Computed values

Task: estimate the DFT-HSE06 result for monoclinic Cd₂MgAsClI₂ [Pm].
Answer: computed bandgap energy 1.84 eV

Q: What does r2SCAN+rVV10 give for Zr4AuCu [Cmmm]?
A: The computed bandgap energy is 0.00 eV.

Q: What does LAK give for tetragonal Ga₅N₂As₃ [I4̄m2]?
A: The computed bandgap energy is 0.75 eV.

Task: estimate the rVV10 result for tetragonal Ga₂ZnPdSr [I4̄m2].
Answer: computed bandgap energy 0.00 eV

Q: What does DFT-PBEsol give for rhombohedral Sn₄SSe₃ [R3̄m] (uniaxial ε_[11̄00] = -3.6%, ε_⊥ = 0)?
A: The computed bandgap energy is 0.00 eV.
Measurements on unstrained Sn4SSe3 (alloy, Pnma) find a band gap of 0.99 eV (77 K).

Task: estimate the AM05 result for trigonal Al₂InN₃ [P3̄m1] (under uniaxial strain of +1% in the [11̄00] direction).
Answer: computed bandgap energy 2.41 eV

Q: What does DFT-HSE06 give for monoclinic Zn₂CdTe₃ [Cc] (under biaxial strain of +0.75% in the (001) plane)?
A: The computed bandgap energy is 1.86 eV.

Q: What does MS2 give for orthorhombic Al₃BP₃As [Pmm2] (ε_biax = +1% in the (001) plane, all other strains zero)?
A: The computed bandgap energy is 1.23 eV.

Q: What does DFT-HSE06 give for rhombohedral Rh₃Ca₂P [R3̄m]?
A: The computed bandgap energy is 0.00 eV.

Task: estimate the GAM result for hexagonal GaY₂Sc₃N₆ [P6̄m2].
Answer: computed bandgap energy 1.23 eV

Q: What does HISS+SOC give for tetragonal Zn₅LaP [P4/mmm] (in the LaPd₅P lattice)?
A: The computed bandgap energy is 0.00 eV.

Task: estimate the revPBE0 result for rhombohedral SnPbSe₂ [R3m].
Answer: computed bandgap energy 1.63 eV

Task: estimate the r2SCANh result for rutile tin(IV) oxide [P4₂/mnm] (under uniaxial strain of +3.6% in the [001] direction).
Answer: computed bandgap energy 2.37 eV
In the lab, unstrained SnO2 (P42/mnm) shows a band gap of 3.5 eV (approximate).

Q: What does DFT-PBEsol give for monoclinic AgHfSc [P2₁/m]?
A: The computed bandgap energy is 0.00 eV.

Q: What does WC give for Hf4C [Pm-3m]?
A: The computed bandgap energy is 0.00 eV.

Q: What does r2SCAN+rVV10 give for Sn2ZnO2Cl2 [C2/m]?
A: The computed bandgap energy is 2.50 eV.